Calculated properties

Ti2Ta3Nb3C4 in P3m1, -0.5% uniaxial strain along [0001]
functional: PET-OMat-S (machine-learned potential)
mean atomic volume: 13.9 A^3/atom

MgSiO3 in R32
functional: WC
remark: without LO-TO splitting
highest Γ-point phonon frequency: 818 cm-1
observed: MgSiO3 (R-3): highest zone-centre phonon 802 cm⁻¹ (powder, 293 K, Raman spectroscopy)

MgZn4S5 in R3m
functional: PBE
effective mass of electrons: 0.18 m_e

CsK2Ni2F9 in P63/mmc
functional: PBE+U
largest local magnetic moment (spin contribution): 2.290 Bohr magnetons

LiLaHfTiO6 in F-43m
functional: r2SCAN
mass density: 6.234 g cm⁻³
average nearest-neighbor distance: 2.118 Å
cell parameter a: 7.931 Å
average distance from the Li site to its 12 nearest neighbors: 2.804 Å

Sn4S7Se in R3m, -0.8% biaxial strain in the (10-10) plane
functional: LDA
mean atomic volume: 22.6 A^3/atom

WMoO5 in Amm2, +1.2% biaxial strain in the (001) plane
functional: PBEsol
calculated band gap: 0.00 eV

WMo3S8 in Pmm2, +2% biaxial strain in the (010) plane
functional: r2SCAN+D3(BJ)
largest W–ligand distance in the first coordination shell: 2.418 Å
strain along the (010) plane normal: -0.712 %